DFT results

- MgCo3B2 (No. 191): DFT-r2SCAN volume per atom 9.9 Å³/atom
- CeB2C (Pmma): DFT-r2SCAN G-modulus 133.5 GPa, Young's modulus E 316 GPa
- K2HfCl6 (No. 150): DFT-r2SCAN theoretical density 2.57 g cm⁻³, E_hull (compound itself excluded from the hull) 29 meV/atom, atomisation energy per atom 4.00 eV/atom
- Cr7B10 (No. 65), compare: elements: DFT (LDA) calculated Kohn–Sham gap in the local-density approximation (LDA) 0.00 eV
- Y2Co15Al2 (No. 166), transition: Curie: PBE force theorem, Monte Carlo Curie temperature from the magnetic force theorem 857 K
- B1 YN: DFT-r2SCAN volume per atom 14.7 Å³/atom; vs measured: volume 14.65 Å³/atom (diffraction)
- CuO (P42/mmc): DFT-r2SCAN incompressibility 167 GPa
- scheelite-type RbReO4: DFT-r2SCAN E_f -2.05 eV/atom; vs measured: formation enthalpy -256.9 kcal/mol (298 K)
- K2CrCl4 (No. 123): r²SCAN+U theoretical density 2.15 g cm⁻³, E_hull (compound itself excluded from the hull) 11 meV/atom
- YCuZnP2 (No. 156): r²SCAN+rVV10 magnetic moment 0.00 Bohr magnetons per atom
- TlBC4N4 (I41/a): DFT-HSE06 calculated direct band gap 6.26 eV
- (Cl3)(AsF6) (P2/c): r²SCAN+rVV10 calculated bandgap 2.50 eV
- Li2PdF5 (No. 9): DFT-r2SCAN E_f -2.29 eV/atom
- MgPdBr6 (No. 34): r²SCAN+rVV10 E_f -0.80 eV/atom
- YHBr (0001) surface (No. 166): r²SCAN+rVV10 work function Φ 3.30 eV
- Tl2V2Cl5F (P4/mmm): r²SCAN+U largest site-resolved magnetic moment 2.18 Bohr magnetons, magnetization 0.00 T, FM stabilisation energy against the most favourable competing order -38 meV per magnetic atom
- MoBeB2 (No. 12): DFT-PBE magnetic moment 0.00 Bohr magnetons per atom
- Mg2SbN3 (No. 136): DFT-r2SCAN theoretical density 4.17 g cm⁻³, E_hull (compound itself excluded from the hull) 39 meV/atom, atomisation energy per atom 3.88 eV/atom
- Tl3TiTe5 (No. 193): r²SCAN+rVV10 (remark: the magnetic order is undecided) largest site-resolved magnetic moment 0.21 Bohr magnetons, magnetization 0.04 T, spin polarization ratio at the Fermi energy (absolute value) 34 %, FM stabilisation energy against the most favourable competing order 3 meV per magnetic atom
- MoTc2 (No. 194): DFT-r2SCAN magnetic moment 0.00 Bohr magnetons per atom
- KTaSe3 (P63mc): DFT-HSE06 calculated bandgap 0.00 eV
- Co5Zn (No. 164): DFT-r2SCAN magnetic moment 1.54 Bohr magnetons per atom
- KMn2(CN2)N (No. 123): DFT-r2SCAN theoretical density 3.69 g cm⁻³, E_hull (compound itself excluded from the hull) 240 meV/atom, atomisation energy per atom 4.49 eV/atom
- K2AuCrF6 (No. 139): r²SCAN+U E_f -2.52 eV/atom